{"formula": "Ba2BiNbO6", "sg": "P4/mmm, no. 123", "xc": "MACE-MPA-0 (machine-learned potential)", "V/N [Å³ per atom]": 16.4}
{"formula": "Ni2Cu2InGa", "sg": "P-6m2", "xc": "MACE-MPA-0 (machine-learned potential)", "remark": "without LO-TO splitting", "highest optical phonon frequency at Γ [cm^-1]": 258}
{"formula": "TaAsCl", "sg": "P-6m2, no. 187", "case": "0% unlike-species pairs, P-6m2 ordering", "xc": "GGA-PBE", "N(E) within ~0.4 eV of EF [states/eV per atom]": 0.494}
{"formula": "CuCoSeTe", "sg": "R3m, no. 160", "xc": "PET-OMat-S (machine-learned potential)", "V/N [Å³ per atom]": 17.8}
{"formula": "PbCdSe2", "sg": "P3m1", "xc": "HSE06@PBE", "computed direct band gap [eV]": 2.199}
{"formula": "CdZn3S2Se2", "sg": "P3m1, no. 156", "case": "under 8 GPa pressure", "xc": "LDA", "computed band-gap energy [eV]": 0.70}
{"formula": "MgHfO3", "sg": "R3c, no. 161", "xc": "GGA-PBE", "computed direct band gap [eV]": 5.339}
{"formula": "NaYC2O6", "sg": "C2, no. 5", "case": "uniaxially strained by -1.6% along [100]", "xc": "GGA-PBE", "remark": "doubtful", "electron effective mass m* [mₑ]": 2.10}
{"formula": "cubic Mg2Sn", "case": "under 8 GPa pressure", "observed": "Mg2Sn (Fm-3m) at ambient pressure: volume 25.73 Å³/atom (diffraction)", "xc": "revTPSS", "V/N [Å³ per atom]": 22.6}
{"formula": "zircon-type LuVO4", "case": "uniaxially strained by +1.5% along [001]", "observed": "unstrained LuVO4 (I41/amd): highest zone-centre phonon 900 cm⁻¹ (single crystal, polarized micro-Raman spectroscopy)", "xc": "PET-OMat-S (machine-learned potential)", "remark": "without LO-TO splitting", "highest optical phonon frequency at Γ [cm^-1]": 874}
{"formula": "MoRu4", "sg": "P-6m2, no. 187", "case": "+2% (0001) biaxial strain", "xc": "WC", "N(E) within ~0.2 eV of EF [states/eV per atom]": 0.958}
{"formula": "ZrGeO4", "sg": "R-3m, no. 166", "case": "[1-100], [0001] shear strain component = +3.6%", "xc": "GLLB-SC", "computed direct band gap [eV]": 8.400}
{"formula": "K5NaTe3", "sg": "P-62m, no. 189", "case": "same cell size and shape as K5NaSe3", "xc": "GGA-PBEsol", "computed band-gap energy [eV]": 1.34}
{"formula": "OsTcO6", "sg": "P4/mmm, no. 123", "xc": "PET-OMat-S (machine-learned potential)", "lowest zone-centre optic mode frequency (negative when imaginary) [cm^-1]": -62.77}
{"formula": "CrN", "sg": "I4/mmm", "observed": "CrN (Fm-3m): volume 8.92 Å³/atom (diffraction)", "xc": "PET-OMat-S (machine-learned potential)", "V/N [Å³ per atom]": 8.8}
{"formula": "Y3ScIn4Ga4N12", "sg": "P3m1, no. 156", "case": "same cell size and shape as Y3ScIn4Al4N12", "xc": "GGA-PBEsol", "mean NN distance [angstrom]": 2.208, "mean Ga-site bond distance (CN = 6) [angstrom]": 2.181}
{"formula": "GeSi3", "sg": "C2/m, no. 12", "case": "under 3 GPa pressure", "xc": "GFN1-xTB (tight binding)", "V/N [Å³ per atom]": 21.8}
{"formula": "γ-Ni", "observed": "ordered moment 0.62 μB (for Ni, neutron scattering)", "xc": "WC", "N(E) within ~0.2 eV of EF [states/eV per atom]": 1.624, "mean magnitude of the group velocity on the Fermi surface [10⁵ m/s]": 2.904, "electron spin polarization in an energy window around EF [%]": -78.85, "highest spin moment of any atom [Bohr magnetons]": 0.637}
{"formula": "Pr2CuO4", "sg": "I4/mmm, no. 139", "case": "uniaxially strained by -2% along [100]", "observed": "unstrained Pr2CuO4 (I4/mmm): volume 13.69 Å³/atom (diffraction)", "xc": "CHGNet 0.3.0 (machine-learned potential)", "V/N [Å³ per atom]": 14.2}
{"formula": "cubic GaSb", "observed": "band gap 0.7 eV (ZnS type, 298 K)", "xc": "GGA-PBE", "remark": "doubtful: the gap is so narrow that the bands may be crossed or inverted", "computed direct band gap [eV]": 0.043}
{"formula": "M'-YTaO4", "sg": "P2/c", "xc": "GGA-PBE", "shortest Ta nearest-neighbour distance [angstrom]": 1.886, "first-shell Ta bond distance (max.) [angstrom]": 2.212}
{"formula": "RbNaLi2O2", "sg": "Pmn21", "case": "+1.2% uniaxial strain along [001]", "xc": "GGA-PBEsol", "first-shell Na bond distance (max.) [angstrom]": 2.501, "mean ε_trans [%]": -0.094}
{"formula": "Zn2GeSiN4", "sg": "P2_1, no. 4", "case": "-3% [100] uniaxial strain, lateral dimensions fixed", "xc": "GGA-PBE", "mean NN distance [angstrom]": 1.840, "shortest Ge nearest-neighbour distance [angstrom]": 1.847, "first-shell Ge bond distance (max.) [angstrom]": 1.861}
{"formula": "HfTa2NbSi4", "sg": "Pmm2, no. 25", "xc": "GGA-PBE", "density [g/cc]": 9.361, "mean NN distance [angstrom]": 2.665, "cell parameter a [angstrom]": 3.403, "unit cell dimension b [angstrom]": 7.956, "length of lattice vector c [angstrom]": 4.885, "mean Nb-site bond distance (CN = 12) [angstrom]": 2.910}